First-principles data

Task: estimate the HSE06@PBE result for M'-YTaO4 (P2/c) (-1.5% biaxial strain in the (001) plane).
Answer: computed E_g 6.0 eV
When YTaO4 (P2/c) is measured, the optical gap is 5.1 eV (at an unstated temperature, from absorption and luminescence, on a powder).

Q: What does PBEsol+D3(BJ) give for a 2D form of As2Te3?
A: The computed E_g is 0.6 eV.

Q: What does LAK give for SnGeSi4O12 (C2)?
A: The computed E_g is 4.6 eV.

Q: What does LDA give for NiAs-type TiS ((0001) plane strained biaxially by +1.5%)?
A: The computed E_g is 0.0 eV.

Task: estimate the GGA-PBE result for Y3TaO7 (Cmcm).
Answer: computed E_g 3.5 eV

Q: What does LDA give for Pb3TiF10 (Pmmm)?
A: The computed E_g is 2.0 eV.

Q: What does PW91 give for CoAuSi2 (Pmn21)?
A: The computed E_g is 0.0 eV.

Q: What does r2SCAN+D3(BJ) give for TaMoS4 (P-3m1)?
A: The computed E_g is 0.0 eV.

Q: What does r²SCAN give for Cd3Se2Te (P3m1)?
A: The computed E_g is 0.6 eV.

Q: What does LDA give for Ge3Si3N8 (Pm) (-1.5% uniaxial strain along [100])?
A: The computed E_g is 3.4 eV.

Q: What does HSE06@PBE give for Mg3SSe2 (P-6m2)?
A: The computed E_g is 2.7 eV.

Task: estimate the r²SCAN result for Ge2VSbTe5 (P3m1) ((0001) plane strained biaxially by -0.8%).
Answer: computed E_g 0.0 eV